Simulation summary

Formula & Space group & Case & experiment & Theory & Remark & V/N [Å³ per atom] \\
\hline
NiAs-type IrSn & - & ε_biax = +0.5% in the (112̄0) plane & unstrained IrSn (P63/mmc): volume = 19.05 Å³/atom (diffraction) & SOGGA & - & 19.1 \\
Na₂MgSnSe₄ & I4̄ & - & - & MACE-MPA-0 (machine-learned potential) & doubtful: it relaxed to a cell whose proportions differ from the given one's by over 8% & 30.6 \\
Ba₄PI₄Br & C2/m & ε_biax = +0.8% in the (100) plane & - & PBEsol & - & 44.7 \\
CdAgBi & P6₃mc & - & - & SevenNet-0 (machine-learned potential) & - & 26.5 \\
Heusler MgNi₂In & - & - & - & r2SCAN & - & 14.3 \\
Cd3HgSTe3 & Pm & at 1.5 GPa & - & HSE06 & - & 31.7 \\
ordered BeSi₀.₅Ge₀.₅P₁.₅Sb₀.₅ & P1 & - & - & MACE-MPA-0 (machine-learned potential) & - & 19.0 \\
NbWMo2Si8 & P4/mmm & - & - & PBEsol & - & 13.6 \\
AlTiZnGa & Pmmm & - & - & AM05 & - & 14.7 \\
Cu₂Sn₃ & P3̄m1 & - & - & AM05 & - & 20.6 \\
stannite Cu₂HgSiTe₄ & I4̄2m & - & - & LDA & - & 26.7 \\
Cd4SeTe3 & R-3m & - & - & PBEsol & - & 25.8 \\
Sn₂Pb₃Si₃ & Amm2 & - & - & HSE06 & - & 30.8 \\
AlInSbBi & Pmm2 & ε_biax = -2.4% in the (010) plane & - & HSE06 & - & 32.4 \\
Cd3HgSn4Se4 & P3m1 & - & - & MACE-MPA-0 (machine-learned potential) & - & 27.8 \\
SrCu₂Al & P6₃/mmc & - & - & WC & - & 20.6 \\